According to DFT (PBEsol), InGa₃Al₄P₈ in R3m has an electron band mass of 0.36 m0.
At the DFT (r2SCAN) level, Ba₂Zn₃ in R3̄m (on the lattice of Ba2Au3) shows a DOS within ~0.2 eV of EF of 1.050 states/eV per atom, a directionally averaged bare plasma frequency of 2.648 eV, an intraband plasma frequency ωp (E ∥ ab) of 2.818 eV, a bare c-axis plasma frequency ωp,c of 2.271 eV, a direction-averaged ρλ of 23.13 10⁻¹⁶ Ω m² and a ρλ perpendicular to the c-axis of 19.86 10⁻¹⁶ Ω m².
At the PET-OMAD-S+D3(BJ) (machine-learned potential) level, MgY₂Se₄ in R3̄m (remark: without LO-TO splitting) shows a top zone-centre optical mode of 269 cm⁻¹.
According to DFT (LDA), Ca₃Sc₂O₆ in I4/mmm has a formation enthalpy of -3.42 eV atom⁻¹.
According to hybrid DFT (HSE06), Ca₂Ti₂SnSiO₁₀ in C2 (+2.25% biaxial strain in the (010) plane, other dimensions held) has an average nearest-neighbor distance of 1.881 angstrom, a shortest Sn–X distance (X in the first shell) of 1.924 angstrom and a d_max from Sn to its first coordination shell of 1.931 angstrom.
According to DFT (PBEsol), K₂TiH₆ in P6̄2m has a hole effective mass (harmonic mean over directions) of 2.861 m0, a GH of 26.65 GPa, a Hill Young's modulus EH of 65.70 GPa, a C11 of 77.27 GPa and a C12 of 27.27 GPa.
According to r²SCAN+D3(BJ)-ATM, HfTiAu₂ in P4mm (-1.5% biaxial strain in the (001) plane) has an average volume per atom of 17.7 Å³/atom.
According to rVV10, GeSc2STe3 in R3m (-0.5% biaxial strain in the (0001) plane) (remark: without LO-TO splitting) has a top zone-centre optical mode of 269 cm⁻¹.
At the MACE-MPA-0 (machine-learned potential) level, ZrAuCuSn in F4̄3m shows a softest optical mode frequency at q = 0 (negative if unstable) of 86.06 cm⁻¹.
At the MVS level, InAl₂P₃ in P3m1 (at 1 GPa) shows a theoretical smallest direct gap of 3.042 eV.
According to hybrid DFT (HSE06), Hf3TiO8 in C2/m (remark: without LO-TO splitting) has a top zone-centre optical mode of 811 cm⁻¹.
According to hybrid DFT (HSE06), Ga4Se3S5 in P1 (-1.2% biaxial strain in the (001) plane) has a theoretical electronic band gap of 1.92 eV.
At the DFT (r2SCAN) level, Zn₄SSe₃ in P4̄3m (at 4 GPa) shows an average volume per atom of 20.8 Å³/atom.
According to DFT (r2SCAN), CsF3 in R-3m has a theoretical electronic band gap of 2.74 eV.
At the MN15-L level, Sc₂ZrN₃ in Immm (-0.5% uniaxial strain along [010]) shows a DOS within ~0.2 eV of EF of 0.176 states/eV per atom.
At the DFT (PBEsol) level, GaAl₂B₂As₅ in R3m (remark: without LO-TO splitting) shows a top zone-centre optical mode of 631 cm⁻¹.
According to mBEEF, Rb₂TlSbO₄ in Imm2 has a formation enthalpy of -1.57 eV atom⁻¹.
At the DFT (PBEsol) level, Ti₂Au₂InGa₃ in Fmmm shows a theoretical electronic band gap of 0.00 eV.
According to hybrid DFT (HSE06), scheelite LuVO₄ has a theoretical smallest direct gap of 4.176 eV. As measured, LuVO4 (I41/amd) has a band gap of 3.8 eV (single crystal).
According to PET-OMat-S (machine-learned potential), V₂In in I4/mmm has a B0 of 126 GPa.
According to DFT (LDA), BaNi₃Ga₂ in P6/mmm has a DOS within ~0.2 eV of EF of 0.402 states/eV per atom.
According to r²SCAN+D3(BJ), LuBrI₂ in P2₁/m has a shortest I–X distance (X in the first shell) of 2.994 angstrom and a d_max from I to its first coordination shell of 3.027 angstrom.
At the DFT (PBEsol) level, FePt4Ni4 in I4/mmm shows a formation enthalpy of -0.13 eV atom⁻¹.
According to r²SCAN+D3(BJ)-ATM, Ba₂CaAl₂As₄ in C2/m has an average volume per atom of 26.7 Å³/atom.
At the DFT (r2SCAN) level, cubic CaGeO₃ perovskite in Pm3̄m shows an average volume per atom of 10.4 Å³/atom. In experiments on CaGeO3 (Pnma), the volume is 10.32 Å³/atom (diffraction).
According to PET-OMat-S (machine-learned potential), SrWF₆ in P312 (remark: without LO-TO splitting) has a top zone-centre optical mode of 580 cm⁻¹.
At the DFT (PBEsol) level, CsKCd₂SPo₂ in Cm (+1.2% biaxial strain in the (001) plane) (remark: without LO-TO splitting) shows a top zone-centre optical mode of 305 cm⁻¹.
At the DFT (r2SCAN) level, Ba₂Mg₄P₂SbAs in I4mm shows a formation enthalpy of -1.01 eV atom⁻¹.
According to hybrid DFT (HSE06), MgTeO₄ in I4̄ (on the lattice of MgSeO4) has an average nearest-neighbor distance of 1.818 angstrom and an average Te-site bond length (4 nearest neighbors) of 1.797 angstrom.
According to hybrid DFT (HSE06), SnGe₁₂Si₃ in P3m1 has a theoretical smallest direct gap of 0.194 eV.
According to PET-MAD-S 1.6 (machine-learned potential), KC in P6̄2m has an average volume per atom of 23.9 Å³/atom. Experimentally, KC (C2/m) has a volume of 32.07 Å³/atom (diffraction).
According to MS-PBEl, YRhCoP₂ in I4̄m2 (remark: not the ground state) has a formation enthalpy of -1.03 eV atom⁻¹.